Simulation summary

With r2SCAN, we obtain for ZnHgBeS₃ [Imm2] ((100) in-plane biaxial strain of +1.5%) a lattice parameter a of 3.696 Å, a lattice constant b of 3.804 Å, a lattice parameter c of 17.01 Å, a mass per unit volume of 5.153 g/cm³, a mean nearest-neighbor separation of 2.293 Å and a shortest bond length from Hg to its first coordination sphere of 2.557 Å. Calculations on Hg3SSe2 [P3m1] (-1.6% uniaxial strain along [11-20]) with r2SCAN yield a lattice parameter a of 4.322 Å, a lattice parameter c of 21.24 Å, a mass per unit volume of 7.753 g/cm³, a mean nearest-neighbor separation of 2.625 Å, a shortest bond length from Hg to its first coordination sphere of 2.567 Å and a longest Hg bond length in the first coordination shell of 2.691 Å. Calculations on Cd₂Cs₂SSe₂ [C2/m] ((100) in-plane biaxial strain of +2%) with HSE06 yield a lattice parameter a of 14.52 Å, a lattice constant b of 4.542 Å, a lattice parameter c of 8.989 Å, a mass per unit volume of 4.586 g/cm³, a mean nearest-neighbor separation of 2.824 Å and a shortest bond length from S to its first coordination sphere of 2.492 Å. Calculations on PbSn₂Ca₃Te₆ [C2/m] ((001) in-plane biaxial strain of +0.5%) with HSE06 yield a lattice parameter a of 14.39 Å, a lattice constant b of 6.431 Å, a lattice parameter c of 9.029 Å, a mass per unit volume of 5.573 g/cm³, a mean nearest-neighbor separation of 3.183 Å and a shortest bond length from Te to its first coordination sphere of 3.158 Å. Calculations on gamma-gallium selenide (under uniaxial strain of +2.4% in the [11̄00] direction) with HSE06+D3 yield a lattice parameter a of 3.822 Å, a lattice parameter c of 24.34 Å, a mass per unit volume of 4.883 g/cm³, a mean nearest-neighbor separation of 2.456 Å, a shortest bond length from Ga to its first coordination sphere of 2.450 Å and a longest Ga bond length in the first coordination shell of 2.480 Å. Experiment gives unstrained GaSe (3-layer polytype, R3m) a = 3.755, c = 23.92 Å. Experiment gives unstrained GaSe (phase not stated) a density of 5.03 g/cm³ (298 K). Calculations on PtSi₂ [Fm3̄m] with r2SCAN yield a lattice parameter a of 5.764 Å, a mass per unit volume of 8.716 g/cm³, a mean nearest-neighbor separation of 2.496 Å and an average distance d_avg from Si to the 4 nearest atoms of 2.496 Å. With rVV10, we obtain for RhO2F6 [P-1] (at 2 GPa) a lattice parameter a of 4.738 Å, a lattice constant b of 4.899 Å, a lattice parameter c of 4.954 Å, a mass per unit volume of 3.745 g/cm³, a mean nearest-neighbor separation of 1.723 Å and a shortest bond length from Rh to its first coordination sphere of 1.872 Å. Calculations on Cu3Ni3Sn2 [Fmmm] with r2SCAN yield a lattice parameter a of 7.309 Å, a lattice constant b of 7.493 Å, a lattice parameter c of 7.708 Å, a mass per unit volume of 9.505 g/cm³, a mean nearest-neighbor separation of 2.617 Å and a shortest bond length from Cu to its first coordination sphere of 2.617 Å. Calculations on ordered Cd₀.₂₅Hg₀.₂₅Zn₀.₅S [Cm] (under uniaxial strain of -1.5% in the [010] direction) with r2SCAN yield a lattice parameter a of 14.74 Å, a lattice constant b of 3.904 Å, a lattice parameter c of 6.992 Å, a mass per unit volume of 5.314 g/cm³, a mean nearest-neighbor separation of 2.387 Å and a shortest bond length from S to its first coordination sphere of 2.320 Å. With r2SCAN, we obtain for CuAg₂Mg [I4/mmm] a lattice parameter a of 4.059 Å, a lattice parameter c of 7.757 Å, a mass per unit volume of 7.889 g/cm³, a mean nearest-neighbor separation of 2.807 Å, a shortest bond length from Mg to its first coordination sphere of 2.807 Å and a longest Mg bond length in the first coordination shell of 2.870 Å. With r2SCAN, we obtain for ScAl2 [P63/mmc] a lattice parameter a of 5.331 Å, a lattice parameter c of 8.761 Å, a mass per unit volume of 3.047 g/cm³ and a mean nearest-neighbor separation of 2.787 Å. As measured, ScAl2 (Fd-3m) has a density of 3.017 g/cm³ (X-ray density). Calculations on Mg3MoP4 [Pmn21] (-0.5% uniaxial strain along [100]) with HSE06 yield a lattice parameter a of 8.095 Å, a lattice constant b of 7.084 Å, a lattice parameter c of 6.573 Å, a mass per unit volume of 2.579 g/cm³, a mean nearest-neighbor separation of 2.371 Å and a shortest bond length from Mg to its first coordination sphere of 2.536 Å. With r2SCAN+D3(BJ), we obtain for Hf₃Te₂ [I4/mmm] a lattice parameter a of 3.682 Å, a lattice parameter c of 18.21 Å, a mass per unit volume of 10.64 g/cm³, a mean nearest-neighbor separation of 2.937 Å, a shortest bond length from Hf to its first coordination sphere of 2.917 Å and a longest Hf bond length in the first coordination shell of 3.682 Å. Experiment gives Hf3Te2 (I4/mmm) a = 3.684, c = 17.901 Å (cell quoted from ICSD entry 75936). With r2SCAN, we obtain for ordered In₀.₇₅Al₀.₂₅P₀.₆₂₅As₀.₃₇₅ [Cm] a lattice parameter a of 13.76 Å, a lattice constant b of 4.144 Å, a lattice parameter c of 14.40 Å, a mass per unit volume of 4.612 g/cm³, a mean nearest-neighbor separation of 2.508 Å and a ∠(a, c) of the conventional cell of 100.1 °. With r2SCAN, we obtain for NaYAs2O7 [C2] (-1% uniaxial strain along [100]) a lattice parameter a of 7.051 Å, a lattice constant b of 9.185 Å, a lattice parameter c of 4.984 Å, a mass per unit volume of 3.935 g/cm³, a mean nearest-neighbor separation of 1.785 Å and an average transverse strain of 0.265 %. With r2SCAN, we obtain for AlPtCoTi [I4̄m2] a lattice parameter a of 3.929 Å, a lattice parameter c of 7.028 Å, a mass per unit volume of 10.07 g/cm³ and a mean nearest-neighbor separation of 2.636 Å. Calculations on ordered Hf₁.₅Ti₀.₅Rh [P4mm] with r2SCAN yield a lattice parameter a of 3.203 Å, a lattice parameter c of 10.39 Å, a mass per unit volume of 12.29 g/cm³, a mean nearest-neighbor separation of 2.778 Å and an average distance d_avg from Ti to the 14 nearest atoms of 3.003 Å. Calculations on NiCo₂Si₆ [P3̄m1] with r2SCAN yield a lattice parameter a of 3.760 Å, a lattice parameter c of 9.263 Å, a mass per unit volume of 5.052 g/cm³ and a mean nearest-neighbor separation of 2.284 Å. With r2SCAN, we obtain for MgHfZn [P4/nmm] a lattice parameter a of 3.277 Å, a lattice parameter c of 10.70 Å, a mass per unit volume of 7.750 g/cm³ and a mean nearest-neighbor separation of 2.827 Å. With HSE06, we obtain for barium zincate [Cmcm] a lattice parameter a of 3.477 Å, a lattice constant b of 11.98 Å, a lattice parameter c of 5.977 Å, a mass per unit volume of 6.261 g/cm³, a mean nearest-neighbor separation of 2.179 Å and a shortest bond length from Ba to its first coordination sphere of 2.745 Å. With r2SCAN, we obtain for BaCaNi [P21/m] (-1% uniaxial strain along [100]) a lattice parameter a of 6.065 Å, a lattice constant b of 4.209 Å, a lattice parameter c of 8.407 Å, a mass per unit volume of 3.713 g/cm³, a mean nearest-neighbor separation of 2.815 Å and a shortest bond length from Ni to its first coordination sphere of 2.438 Å. With r2SCAN, we obtain for Al₃NP₂ [Imm2] a lattice parameter a of 3.591 Å, a lattice constant b of 10.91 Å, a lattice parameter c of 5.042 Å, a mass per unit volume of 2.638 g/cm³ and a mean nearest-neighbor separation of 2.065 Å. Calculations on Mg3Hf2TiIr3Al3 [Imm2] (+1.5% biaxial strain in the (001) plane) with r2SCAN yield a lattice parameter a of 4.544 Å, a lattice constant b of 13.62 Å, a lattice parameter c of 6.228 Å, a mass per unit volume of 9.780 g/cm³, a mean nearest-neighbor separation of 2.708 Å and a shortest bond length from Al to its first coordination sphere of 2.720 Å. With r2SCAN, we obtain for ordered LiMg₀.₅Hg₀.₅F₃ [R3] (under uniaxial strain of +1% in the [0001] direction) a lattice parameter a of 5.217 Å, a lattice parameter c of 14.18 Å, a mass per unit volume of 5.260 g/cm³, a mean nearest-neighbor separation of 1.963 Å, a shortest bond length from Hg to its first coordination sphere of 2.230 Å and a longest Hg bond length in the first coordination shell of 2.408 Å. Calculations on ZrSnCl₆ [R3̄] (under uniaxial strain of +1.6% in the [0001] direction) with HSE06 yield a lattice parameter a of 6.625 Å, a lattice parameter c of 18.52 Å, a mass per unit volume of 2.991 g/cm³, a mean nearest-neighbor separation of 2.522 Å, a shortest bond length from Zr to its first coordination sphere of 2.473 Å and a longest Zr bond length in the first coordination shell of 2.473 Å. Calculations on Sn₂In₇ [P3̄1m] ((112̄0) in-plane biaxial strain of +0.8%) with r2SCAN yield a lattice parameter a of 5.885 Å, a lattice parameter c of 8.093 Å, a mass per unit volume of 7.175 g/cm³, a mean nearest-neighbor separation of 3.324 Å, a shortest bond length from Sn to its first coordination sphere of 3.323 Å and a longest Sn bond length in the first coordination shell of 3.420 Å. With r2SCAN, we obtain for AgNa₃Cl₃Br [Pm3̄m] a lattice parameter a of 5.668 Å, a mass per unit volume of 3.312 g/cm³ and a mean nearest-neighbor separation of 2.834 Å. With r2SCAN, we obtain for Sn₂CdAs₂ [R3̄m] a lattice parameter a of 4.063 Å, a lattice parameter c of 25.89 Å, a mass per unit volume of 6.727 g/cm³, a mean nearest-neighbor separation of 2.791 Å, a shortest bond length from Sn to its first coordination sphere of 2.760 Å and a longest Sn bond length in the first coordination shell of 2.760 Å. With PBEsol, we obtain for HfGeSe [P4/nmm] a lattice parameter a of 3.668 Å, a lattice parameter c of 8.147 Å, a mass per unit volume of 10.00 g/cm³ and a mean nearest-neighbor separation of 2.710 Å. When it is measured, a = 3.69, c = 8.2 Å and the density is 9.8 g/cm³ (tetragonal, X-ray density from lattice parameters). With HSE06, we obtain for ordered FrBa₀.₅Sr₀.₅F₃ [Fm3̄m] ((111) in-plane biaxial strain of +2%) a lattice parameter a of 9.963 Å, a mass per unit volume of 5.278 g/cm³, a mean nearest-neighbor separation of 2.637 Å, a longest Fr bond length in the first coordination shell of 3.571 Å and a strain along the (111) plane normal of -2.139 %. Calculations on In₂CdY [C2/m] with r2SCAN yield a lattice parameter a of 6.490 Å, a lattice constant b of 6.518 Å, a lattice parameter c of 4.527 Å, a mass per unit volume of 7.475 g/cm³, a mean nearest-neighbor separation of 3.222 Å and an average distance d_avg from Cd to the 12 nearest atoms of 3.235 Å. With r2SCAN, we obtain for ordered Ga₀.₅Al₀.₅N [P4̄m2] (at 10 GPa) a lattice parameter a of 3.095 Å, a lattice parameter c of 8.717 Å, a mass per unit volume of 4.962 g/cm³, a mean nearest-neighbor separation of 1.884 Å, a shortest bond length from N to its first coordination sphere of 1.864 Å and a longest N bond length in the first coordination shell of 1.921 Å.